{"formula": "monoclinic TaHoCa2O6", "sg": "P21/c, #14", "xc": "r2SCAN meta-GGA", "electron effective mass [m_0]": 1.10}
{"formula": "tetragonal ULiCl4", "sg": "I41/a, #88", "xc": "r2SCAN+U shifted to the HSE06 gap", "n(E ⊥ c) at 589 nm": 1.86, "nc(589 nm)": 1.90}
{"formula": "triclinic Bi4O7", "sg": "P-1, #2", "measured": "band gap = 1.89 eV (optical gap quoted from earlier work)", "xc": "HSE06 hybrid DFT", "calculated VBM–CBM gap [eV]": 2.19}
{"formula": "rhombohedral CdK3Cs3Cl8", "sg": "R-3m, #166", "xc": "r2SCAN+rVV10", "average net Bader charge per Cs atom [e]": 0.86, "average net Bader charge per K atom [e]": 0.86, "average net Bader charge per Cd atom [e]": 1.23, "average net Bader charge per Cl atom [e]": -0.80}
{"formula": "Cs2CrP3O10", "sg": "P21/c", "xc": "HSE06 hybrid DFT", "calculated min. direct gap [eV]": 5.19}
{"formula": "CaVSi4O11", "sg": "Pna21", "xc": "r2SCAN+U", "elastic shear modulus [GPa]": 23.7, "elastic modulus [GPa]": 59.9, "Poisson ratio": 0.27, "theoretical density [g/cc]": 2.42, "bulk modulus B [GPa]": 32.6, "Ranganathan–Ostoja-Starzewski anisotropy index": 2.5}
{"formula": "triclinic CoCuAs2O7", "sg": "P1, #1", "xc": "r2SCAN+U", "Cu 3d orbital occupancy per atom": 9.2, "centroid of the occupied Cu 3d PDOS (E_VBM = 0) [eV]": -2.04, "Co 3d orbital occupancy per atom": 7.1, "centroid of the occupied Co 3d PDOS (E_VBM = 0) [eV]": -2.33, "As 4s orbital occupancy per atom": 0.5, "centroid of the occupied As 4s PDOS (E_VBM = 0) [eV]": -9.77}
{"formula": "rhombohedral Mn8Zr3Hf", "sg": "R3m, #160", "xc": "r2SCAN meta-GGA", "remark": "metallic, and in good metals electrons carry most of the heat", "bulk-to-shear modulus ratio": 0.98, "longitudinal sound velocity [km/s]": 4.92, "transverse speed of sound [km/s]": 3.23, "average sound velocity [km/s]": 3.54, "Debye temp. [K]": 415, "κL,min [W m⁻¹ K⁻¹]": 0.98}
{"formula": "orthorhombic AlZnMg2", "sg": "Amm2, #38", "xc": "r2SCAN meta-GGA", "Zn-site Vzz [×10²¹ V/m²]": 4.61, "quadrupole asymmetry parameter for zinc": 0.41, "magnitude of CQ(Zn) [MHz]": 13.6, "highest zero-field quadrupole resonance frequency of the Zn nuclei [MHz]": 3.95, "Al-site Vzz [×10²¹ V/m²]": 2.06, "quadrupole asymmetry parameter for aluminum": 0.30}
{"formula": "tetragonal InPd2Ca5", "sg": "I4/mcm, #140", "xc": "r2SCAN meta-GGA", "Pd 4d orbital occupancy per atom": 9.7, "DOS-weighted average of E − EF over occupied Pd 4d states [eV]": -2.94, "In 5s orbital occupancy per atom": 1.7, "DOS-weighted average of E − EF over occupied In 5s states [eV]": -5.23, "In 5p orbital occupancy per atom": 3.7, "DOS-weighted average of E − EF over occupied In 5p states [eV]": -1.04}
{"formula": "tetragonal Cd2SbAt", "sg": "I-42d, #122", "xc": "r2SCAN+rVV10", "average net Bader charge per Cd atom [e]": 0.43, "average net Bader charge per Sb atom [e]": -0.45, "average net Bader charge per At atom [e]": -0.42}
{"formula": "α-strontium bromide", "measured": "formation enthalpy = -716 kJ/mol, or -2.47 eV/atom (298 K)", "xc": "r2SCAN+rVV10", "enthalpy of formation [eV/atom]": -2.42}
{"formula": "C22H40N2O4", "sg": "P-1", "xc": "r2SCAN+rVV10", "N-site Vzz [×10²¹ V/m²]": -9.15, "quadrupole asymmetry parameter for nitrogen": 0.46, "magnitude of CQ(N) [MHz]": 4.52, "highest zero-field quadrupole resonance frequency of the N nuclei [MHz]": 3.91}
{"formula": "TiRuAl", "sg": "Cmcm", "xc": "r2SCAN meta-GGA", "σ_abs/V for a small spherical nanoparticle in water at λ = 400–700 nm [μm²/μm³]": 9.8, "σ_abs/V for a small spherical nanoparticle in water at λ = 700–1350 nm [μm²/μm³]": 4.1}
{"formula": "trigonal Mn2NiO6", "sg": "P-31m, #162", "xc": "r2SCAN+U", "magnitude of CQ(Mn) [MHz]": 13.6, "highest zero-field quadrupole resonance frequency of the Mn nuclei [MHz]": 4.07, "O-site Vzz [×10²¹ V/m²]": -2.56, "quadrupole asymmetry parameter for oxygen": 0.59, "magnitude of CQ(O) [MHz]": 1.58, "highest zero-field quadrupole resonance frequency of the O nuclei [MHz]": 0.448}
{"formula": "hexagonal barium disilicide", "sg": "P6/mmm, #191", "measured": "BaSi2 (orthorhombic BaSi2 type, Pnma): density = 3.68 g/cm³", "xc": "r2SCAN meta-GGA", "theoretical density [g/cc]": 4.25}
{"formula": "orthorhombic Al4Zn2Ba", "sg": "Cmmm, #65", "xc": "r2SCAN meta-GGA", "second-order elastic constant C11 [GPa]": 71.7, "second-order elastic constant C12 [GPa]": 61.1, "second-order elastic constant C13 [GPa]": 34.9, "second-order elastic constant C22 [GPa]": 72.7, "second-order elastic constant C23 [GPa]": 52.8, "second-order elastic constant C33 [GPa]": 78.9}
{"formula": "trigonal KRbSeO3", "sg": "P-3m1, #164", "xc": "r2SCAN with spin–orbit coupling", "valence-band spin splitting [meV]": 0.00, "coefficient α of the SOC-induced valence-band spin splitting [eV Å]": 0.00, "conduction band spin-splitting energy [meV]": 0.00, "conduction-band spin-splitting coefficient α [eV Å]": 0.00}
{"formula": "orthorhombic TlCdSb", "sg": "Pnma, #62", "xc": "r2SCAN+rVV10", "bulk-to-shear modulus ratio": 3.37, "longitudinal sound velocity [km/s]": 2.64, "transverse speed of sound [km/s]": 1.22, "average sound velocity [km/s]": 1.37, "Debye temp. [K]": 133, "κL,min [W m⁻¹ K⁻¹]": 0.30}
{"formula": "triclinic C15H13NO7S", "sg": "P-1, #2", "xc": "r2SCAN+rVV10", "nearest-neighbour C–H distance [angstrom]": 1.08, "nearest-neighbour C–O distance [angstrom]": 1.22, "nearest-neighbour O–N distance [angstrom]": 1.22, "nearest-neighbour C–C distance [angstrom]": 1.38, "nearest-neighbour O–S distance [angstrom]": 1.43}
{"formula": "hexagonal Al2Pd3Zr3", "sg": "P63/mcm, #193", "xc": "r2SCAN meta-GGA", "bare intraband plasma frequency ħω_p [eV]": 2.84, "minimum principal-axis bare plasma energy ħω_p,min [eV]": 2.25, "lowest bulk plasmon energy [eV]": 15.45, "total solar absorptance of an opaque surface [%]": 42, "T_lum (film thickness 10 nm) [%]": 19, "width of the hyperbolic frequency range [eV]": 0.00}
{"formula": "C2H8NBr", "sg": "P21/m", "xc": "HSE06 hybrid DFT", "calculated VBM–CBM gap [eV]": 6.27}
{"formula": "Ta4Cr9", "sg": "R-3m", "xc": "r2SCAN meta-GGA", "remark": "metallic, and in good metals electrons carry most of the heat", "bulk-to-shear modulus ratio": 2.38, "longitudinal sound velocity [km/s]": 5.57, "transverse speed of sound [km/s]": 2.89, "average sound velocity [km/s]": 3.24, "Debye temp. [K]": 403, "κL,min [W m⁻¹ K⁻¹]": 1.1}
{"formula": "rhombohedral lithium tin trichloride", "sg": "R3c, #161", "xc": "r2SCAN+rVV10", "Cl-site Vzz [×10²¹ V/m²]": 8.52, "quadrupole asymmetry parameter for chlorine": 0.32, "magnitude of CQ(Cl) [MHz]": 16.8, "highest zero-field quadrupole resonance frequency of the Cl nuclei [MHz]": 8.56}
{"formula": "tetragonal Ni6GeS2", "sg": "I4mm, #107", "xc": "r2SCAN meta-GGA", "volume magnetization μ0M [T]": 0.018, "spin polarization of the density of states at the Fermi level [%]": 26}
{"formula": "orthorhombic ZrAt2Cl", "sg": "Cmcm, #63", "xc": "r2SCAN+rVV10", "Zr 4d orbital occupancy per atom": 2.7, "DOS-weighted average of E − EF over occupied Zr 4d states [eV]": -3.75, "At 6p orbital occupancy per atom": 5.2, "DOS-weighted average of E − EF over occupied At 6p states [eV]": -3.65, "Cl 3p orbital occupancy per atom": 5.3, "DOS-weighted average of E − EF over occupied Cl 3p states [eV]": -5.75}
{"formula": "AcBeAlO4", "sg": "I-4", "xc": "r2SCAN with spin–orbit coupling", "r2SCAN band gap with spin-orbit coupling [eV]": 4.56}
{"formula": "monoclinic PmCeNa2S4", "sg": "P2/m, #10", "xc": "HSE06 hybrid DFT", "remark": "4f levels left out", "calculated VBM–CBM gap [eV]": 2.79}
{"formula": "monoclinic CsTi3O19P5", "sg": "Cm, #8", "xc": "r2SCAN meta-GGA", "bulk-to-shear modulus ratio": 2.24, "longitudinal sound velocity [km/s]": 7.13, "transverse speed of sound [km/s]": 3.77, "average sound velocity [km/s]": 4.22, "Debye temp. [K]": 515, "κL,min [W m⁻¹ K⁻¹]": 1.4}
{"formula": "Ti4Ni3Zn", "sg": "R-3m", "xc": "r2SCAN meta-GGA", "magnetic moment [Bohr magnetons per atom]": 0.00}
{"formula": "monoclinic AlAcSrS4", "sg": "P21/m, #11", "xc": "r2SCAN+rVV10", "electron effective mass at 2° from the c axis [m_0]": 0.51, "electron effective mass along b [m_0]": 0.71, "electron effective mass at 2° from the normal to the bc plane [m_0]": 0.83}
{"formula": "monoclinic AlIn3Sr3", "sg": "C2/m, #12", "xc": "r2SCAN meta-GGA", "second-order elastic constant C46 [GPa]": 2.3}